Measurements on unstrained MoPt2 (Immm) find a volume of 14.77 Å³/atom (diffraction). When MoPt2 (Immm) (uniaxial strain ε = -3% along [010]) is calculated with optB88-vdW, the V/N is 15 Å^3/atom.